Calculated properties

crystal & symmetry & system & theory & remark & result & observed \\
\hline
Ag3AsSe4 & I-42m & - & DFT (PBE) & - & volumetric mass density 5.510 g/cc; average nearest-neighbour interatomic distance 2.510 Å; a-axis length 6.045 Å; lattice parameter c 11.79 Å; ⟨d_NN⟩ (Ag site, 4-fold coordination) 2.660 Å & - \\
SrYGaO4 & I4mm & at 16 GPa & DFT (PBE) & - & atomic volume 12 Å^3/atom & - \\
Rb2PtI6 & Fm-3m & - & r2SCAN meta-GGA & - & atomic volume 41 Å^3/atom & volume 39.20 Å³/atom (diffraction) \\
Mg3SeTe2 & Imm2 & - & r2SCAN meta-GGA & - & volumetric mass density 3.634 g/cc; average nearest-neighbour interatomic distance 2.653 Å; a-axis length 4.446 Å; b lattice parameter 13.35 Å; lattice parameter c 6.267 Å; ⟨d_NN⟩ (Mg site, 4-fold coordination) 2.724 Å & - \\
NiAl & P4/nmm & - & r2SCAN meta-GGA & doubtful: it includes the strain energy of another functional's geometry & heat of formation -0.4 eV per atom & NiAl (cubic, Pm-3m): formation enthalpy -118.4 kJ/mol (298 K) \\
MgZn3S2Se2 & P3m1 & at 4 GPa & GW (G₀W₀@PBE) & - & calculated E_g 3.2 eV & - \\
Mg2CdZnS4 & P4mm & at 1.5 GPa & DFT (PBEsol) & - & atomic volume 17 Å^3/atom & - \\
SnPbBr4 & P2/m & - & r2SCAN meta-GGA & - & calculated lowest direct bandgap 2.480 eV & - \\
omega-phase Ti & - & +1% uniaxial strain along [11-20], other dimensions held & DFT (PBE) & - & density of electronic states g(E) within roughly 0.2 eV on either side of the Fermi level 0.986 states/eV per atom; average Fermi velocity 2.142 10⁵ m/s; strain energy 1.019 meV per atom; uniaxial stress (tension positive) 1.920 GPa & - \\
ordered Al0.5In0.5N & P2/m & P2/m order with 56% unlike pairs & PBE0@PBE & - & calculated E_g 3.5 eV & Al0.5In0.5N (alloy, wurtzite, P63mc): optical gap 2.56 eV (film, sputtered on sapphire, degenerate n-type 10^20-10^21 cm-3, Burstein-Moss shifted) \\
HfSi2O6 & C222 & - & HSE06@PBE & - & calculated E_g 6.8 eV & - \\
tetragonal LaOBiS2 & - & +0.75% uniaxial strain along [110] & r2SCAN+rVV10 & without LO-TO splitting & top zone-centre optical mode 502 cm-1 & - \\